Calculated properties

W₃CrO₁₂ in Cm, at 15 GPa; rev-vdW-DF2; calculated minimum direct energy gap: 1.071 eV
BaSrZr2O6 in R3m; MS0; calculated minimum direct energy gap: 3.882 eV
C6H14N2O10 in P-1; DD-RSH-CAM+SOC; calculated minimum direct energy gap: 7.644 eV
ScB2N3 in P63/m, on the lattice of AlB2N3; GW (G0W0 from r2SCAN); calculated minimum direct energy gap: 3.262 eV
Ag₂TiS₂Te in Cmc2₁; DFT-HSE06; calculated minimum direct energy gap: 1.731 eV
Al₇PSb₆ in I-4m2; r2SCANh; calculated minimum direct energy gap: 1.621 eV
Cs₃InF₆ in Fm-3m; DFT-HSE06; calculated minimum direct energy gap: 7.672 eV
Bi₃NbO₇ in C222₁, +0.8% biaxial strain in the (010) plane; DD-RSH-CAM; calculated minimum direct energy gap: 3.569 eV
In₃GaAl₂As₆ in Cm, +2.4% biaxial strain in the (001) plane; vdW-DF-cx (remark: doubtful: the gap is so narrow that the bands may be crossed or inverted); calculated minimum direct energy gap: 0.118 eV
RuBi4Br2 in I4/m, +1% biaxial strain in the (110) plane; r2SCAN+rVV10 (remark: doubtful: the cells may differ in a second way, such as a distortion that only some of them made, so their differences needn't come from the stated change); calculated minimum direct energy gap: 0.798 eV
H-type La₂Si₂O₇, -0.75% uniaxial strain along [010]; DD-RSH-CAM; calculated minimum direct energy gap: 8.643 eV
MgGeO₃ in P2₁/m, at 2 GPa; HSE06+D3; calculated minimum direct energy gap: 5.366 eV [measured: MgGeO3 (Pbca) at ambient pressure: optical gap 5.68 eV (polycrystal, 295 K, diffuse reflectance)]